Calculated properties

## monoclinic CaRbBrI2(0 1 0) slab (space group #11), 9.2 Å thick film
GAM results
VBM depth below vacuum: 5.70 eV

## rhombohedral Zn4Cu2Mg (space group #166)
r2SCAN+rVV10 results
atomic volume: 13.6 Å^3/atom

## orthorhombic lanthanum yttriate(0 0 1) slab (space group #62), 8.8 Å thick film
HISS results
theoretical bandgap: 5.13 eV

## tetragonal Ru3NbSi2 (space group #123), Nb_{Ru}^{×} (13-fold site), 24-atom cell, μ_i = μ_i(pure element)
HSE06 results
remark: doubtful: it includes the strain energy of another functional's geometry
ΔE_f: 1.61 eV

## chalcopyrite cadmium silicon diphosphide(1 1 0) slab, 14.0 Å thick film
HSE06 results
theoretical min. direct gap: 1.878 eV
experiment: bulk CdSiP2 (I-42d): smallest direct gap 2.71 eV (300 K, reflectance spectra)

## tetragonal Ga3MnBa (space group #123), Al_{Ga}, 1/18 substitution
PBE0 results
total spin magnetic moment of the cell: 0.000 μ_B
largest local magnetic moment (spin contribution): 3.255 μ_B

## tetragonal VAg2KO4 (space group #121), neutral vanadium on the Ag site, 32-atom cell, μ_i = μ_i(pure element)
r2SCAN+rVV10 results
ΔE_f: -1.51 eV

## WZrPdSe6, Cl_{Se} (site 4 of 6) in a sheet, 1/18 substitution
PBEsol results
remark: doubtful
work function: 5.17 eV

## β-molybdenum digermanide (space group #139), Si_{Ge}, 1/18 substitution
PBEsol+DMFT results
largest local d moment surviving at long times in the paramagnet: 0.078 μ_B
maximum equal-time d-shell moment: 1.709 μ_B

## tetragonal Al4V5(1 1 0) slab (space group #139), 18.4 Å thick film
r2SCAN results
N(E) within ~0.2 eV of E_F: 0.618 states/eV per atom

## cubic potassium cadmium trifluoride (space group #221)
PBEsol results
atomic volume: 17.0 Å^3/atom
experiment: KCdF3 (Pnma): volume 16.13 Å³/atom (diffraction)

## L12 titanium trialuminide(1 1 1) slab, 6.8 Å thick film
r2SCAN results
work function: 4.58 eV

## orthorhombic Nb2TaN3 (space group #44), C_{N} (site 4 of 4), 1/12 substitution
r2SCAN results
cell parameter a: 2.955 angstrom
unit-cell parameter b: 17.25 angstrom
length of lattice vector c: 5.121 angstrom
average distance from the dopant site to its 6 nearest neighbors: 2.225 angstrom
lattice volume change on a per-atom basis: 0.406 %

## tetragonal CuAuCaGe2 (space group #119)
PBEsol results
N(E) within ~0.4 eV of E_F: 0.317 states/eV per atom

## AlB2-type tantalum diboride, Y_{Ta}, x_Y = 4.17%
r2SCAN results
remark: doubtful: the k-mesh, or the interpolation on it, may be too coarse
N(E) within ~0.4 eV of E_F: 0.289 states/eV per atom

## CrAu5 (space group Cmmm), neutral Cr-on-Au antisite (site 2 of 3), 24-atom cell, Au-rich
PBEsol results
remark: doubtful: the run may have ended in a false, metastable or unconverged electronic or spin state
ΔE_f: 0.82 eV

## orthorhombic AlIn2Sb3(0 1 0) slab (space group #44), 20.3 Å thick film
vdW-DF3-opt2 results
VBM depth below vacuum: 4.73 eV

## monoclinic ordered In0.5Al0.5Se(0 0 1) slab (space group #15), 22.1 Å thick film
PBEsol results
E_vac − E_CBM: 4.25 eV

## KLiZnO2 (space group C2/m), (110) surface, 9.4 Å film
HISS results
E_vac − E_CBM: 1.26 eV

## triclinic ordered MoS0.25Te1.75 (space group #1), V_{Mo}^{×} (site 4 of 4), 24-atom cell, μ_i = μ_i(pure element)
MACE-MPA-0 (machine-learned potential) results
remark: doubtful: it includes the strain energy of another functional's geometry
ΔE_f: 2.13 eV

## V3C (space group Pmmn), (100) surface, 6.2 Å film
r2SCAN+D3(BJ) results
total magnetic moment per atom: 0.22 μB per atom

## WMoCu2Al8 (space group P312), neutral Cu vacancy (next to 9 Al and 3 Mo), 36-atom cell
r2SCAN+SOC results
N(E) within ~0.4 eV of E_F: 0.542 states/eV per atom

## monoclinic ordered CdTe0.75Se0.25 (space group #8)
PET-OMat-S (machine-learned potential) results
atomic volume: 34.7 Å^3/atom

## orthorhombic BeRbF3(0 0 1) slab (space group #19), 18.8 Å thick film
SCAN+rVV10 results
E_vac − E_CBM: 0.51 eV

## tetragonal BSi2P (space group #122), As_{P}, 1/16 substitution
r2SCAN+D3(BJ)-ATM results
substitution energy: 0.51 eV

## hexagonal PbZr2C (space group #194), V_{C}^{×}, 32-atom cell, μ_i = μ_i(pure element)
PBEsol results
ΔE_f: 3.19 eV

## Pd8Te7Cl (space group Cm), close pair
PBEsol results
N(E) within ~0.4 eV of E_F: 0.515 states/eV per atom

## Ba2SrAg2 (space group P4/mbm)
optB88-vdW results
N(E) within ~0.4 eV of E_F: 0.780 states/eV per atom

## rhombohedral RhTi2N (space group #166)
MACE-MPA-0 (machine-learned potential) results
lowest q = 0 optical phonon frequency ν_opt (minus sign if imaginary): 83.74 1/cm

## tetragonal AuTiZr2(1 1 0) slab (space group #123), 6.6 Å thick film
vdW-DF results
work function: 3.27 eV

## monoclinic Zn2HgTe3 (space group #9)
PBEsol+D3(BJ) results
m_h* (harmonic average over directions): 0.112 m_0

## Li2PdBr6 (space group P-31m), sheet, 4 layers
r2SCAN+D3(BJ) results
E_vac − E_CBM: 5.98 eV